| formula | space group | theory | volume [Å³ per atom] | experiment |
|---|---|---|---|---|
| thortveitite (Sc2Si2O7) | C2/m | r²SCAN | 11.5 | volume = 11.47 Å³/atom (diffraction) |
| MgZnS2 | P-4m2 | r²SCAN | 21.1 | - |